Simulation summary

compound, space group, system, experiment, functional, calculated direct band gap [eV]
rhombohedral ordered Ti0.5Zr0.5O2, #166, P = 10 GPa, "Ti0.5Zr0.5O2 (alloy, Pbcn) at ambient pressure: band gap 3.65 eV (diffuse reflectance at room temperature)", LDA, 1.799